AM05 predicts that As1 Pb2 Pd3 (R-3m, No. 166) has an average DOS within approximately ±0.4 eV of the Fermi level of 0.439 states/eV per atom. DFT-LDA gives a thin (110)-oriented layer of Au1 Pd1 (~10 Å thick ({100} of the parent cubic lattice)) a work function φ of 5.75 eV. GGA-PBEsol gives a neutral B vacancy in calcite-type FeBO3 (R-3c) (40-atom cell) a total spin moment m_s of the cell of 2.998 μ_B and a maximum local spin moment of 3.776 μ_B. r2SCAN+D3(BJ) gives ordered LaAl0.5Ga0.5O3 (C2/m, No. 12) a m_e* of 0.70 m₀. HSE06@PBE predicts that an ultrathin sheet of Hf1 Pt1 S4 (P2/m, No. 10) (1 monolayer) (remark: doubtful: the cell's symmetry or starting geometry may have kept it from a lower structure) has a calculated lowest direct bandgap of 2.033 eV. AM05 predicts that Te substituting for Sb in As1 Ir2 S2 Sb1 (P21, No. 4) (1-in-4 replacement) (remark: doubtful: it includes the strain energy of another functional's geometry) has an energy of substitution of 1.08 eV. r²SCAN predicts that Sb at a substitutional site in sulfur (P3221, No. 154) (1-in-27 replacement) has a total spin moment m_s of the cell of 1 μ_B and a maximum local spin moment of 0.338 μ_B. GGA-PBEsol gives As2 Cs1 Fe2 (I4/mmm, No. 139) a cell volume per atom of 20.9 Å3/atom. DFT-LDA predicts that Al1 Cu3 In2 O6 (C2/m, No. 12) has a calculated energy band gap of 0.52 eV. r2SCAN+rVV10 predicts that O2 Pb1 Sn1 (I-4m2, No. 119) has a calculated width of the largest electronic gap close to E_F of 0.609 eV and a calculated HOMO-LUMO gap of 0.609 eV. GGA-PBE gives La2 O4 Sr1 (Cmcm, No. 63) an a-axis length of 3.579 angstrom, a unit-cell parameter b of 11.94 angstrom, a c-axis lattice parameter of 11.58 angstrom, a D_calc of 5.764 g/cm^3, a mean nearest-neighbor separation of 2.423 angstrom and an average distance d_avg from Sr to the 2 nearest atoms of 2.460 angstrom. DFT-LDA gives an ultrathin sheet of Bi4 Sb2 Te9 (C2/m, No. 12) (2-layer-thick film) a calculated energy band gap of 0.47 eV. GGA-PBE gives a (10-10) film of Ta2GaC (about 8 Å thick (on the ordered crystal's own axes)) a work function φ of 4.26 eV. DFT-LDA gives a (11-20) slab of ordered ZnSe0.5Te0.5 (P3m1, No. 156) (6.2 Å thick film) an ionization potential of 5.71 eV. GGA-PBE gives a (100) slab of theta-Al2Cu (I4/mcm, No. 140) (6.1 Å thick film) (remark: doubtful: the k-mesh, or the interpolation on it, may be too coarse) a shortest nearest-neighbor distance of 2.420 angstrom. r2SCAN+D3(BJ) gives gold an average DOS within approximately ±0.2 eV of the Fermi level of 0.263 states/eV per atom and an average Fermi velocity of 14.47 10⁵ m/s. r2SCAN+D3(BJ) gives an ultrathin sheet of Mo2 Re1 S3 Se3 (Cm, No. 8) (1 monolayer) a mean nearest-neighbor separation of 2.425 angstrom, a distance between the outermost atomic planes of 3.342 angstrom, an a-axis length of 3.307 angstrom and a unit-cell parameter b of 16.87 angstrom. Experimentally, K2O (Fm-3m) has a volume of 22.22 Å³/atom (diffraction). r²SCAN predicts that antifluorite potassium oxide has a cell volume per atom of 21.5 Å3/atom. MACE-MPA-0+D3(BJ) (machine-learned potential) gives a (010) slab of Cu2 In1 O4 Sc1 (C2/m, No. 12) (6.5 Å thick film) a surface energy of 1.21 J m⁻². GGA-PBEsol gives a (100) slab of Fe1 Mo1 P1 (Pnma, No. 62) (11.7 Å thick film) (remark: doubtful) a work function φ of 4.85 eV. GGA-PBE gives Ga substituting for Hg in a sheet of mercuric sulfate (1-in-4 replacement) (remark: doubtful) an electron affinity of 6.17 eV. GGA-PBE predicts that ordered Sn0.0625Si0.4375Ge0.5 (F-43m, No. 216) has a hole effective mass (harmonic mean over directions) of 0.115 m₀. revPBE+D3(BJ) predicts that a neutral missing S atom in S1 Se2 Zn3 (P3m1, No. 156) (relative to the pure elements, supercell of 24 atoms) (remark: doubtful: it includes the strain energy of another functional's geometry) has a formation energy of 4.24 eV. GGA-PBEsol predicts that a (11-20) slab of C2 Hf1 Si1 (P3m1, No. 156) (8.2 Å thick film) has a calculated energy band gap of 0.47 eV.